Calculated properties

rhombohedral Sn2SSe [R-3m, No. 166], on the lattice of Ge2SSe by PBEsol -> mean distance to the nearest neighbour 2.703 Å, mean distance from the Sn site to its 6 nearest neighbours 2.726 Å
orthorhombic SnGeO4 [Cmmm, No. 65], +2% biaxial strain in the (001) plane by PBEsol (remark: without LO-TO splitting) -> top optical phonon 738 cm-1
hexagonal hafnium silicate [P-6m2, No. 187] by PBEsol -> mean electron mass 0.65 m_e
BiInSe3, freestanding sheet, +1.2% uniaxial strain in its plane, at right angles to a shortest lattice vector by PBE -> energy relative to the unstrained cell 0.766 meV/atom, uniaxial stress, positive in tension 0.690 N/m
tetragonal hafnium oxide [P4_2/nmc, No. 137], -3.6% biaxial strain in the (100) plane by LDA -> energy relative to the unstrained cell 32.58 meV/atom, mean in-plane stress, positive in tension -14.54 GPa
cubic cesium hexafluorogermanate [Fm-3m, No. 225] by LAK -> calculated smallest direct gap 6.853 eV
orthorhombic selenium [Pmma, No. 51] by PET-OMat-S (machine-learned potential) (remark: doubtful: it relaxed to a cell whose proportions differ from the given one's by over 8%) -> volume 25.7 Å³/atom; vs experiment: Se (P21/c): volume = 28.47 Å³/atom (173 K, diffraction)
monoclinic InGaAl2N4 [Cm, No. 8], +2% biaxial strain in the (001) plane by PBE -> volume 12.6 Å³/atom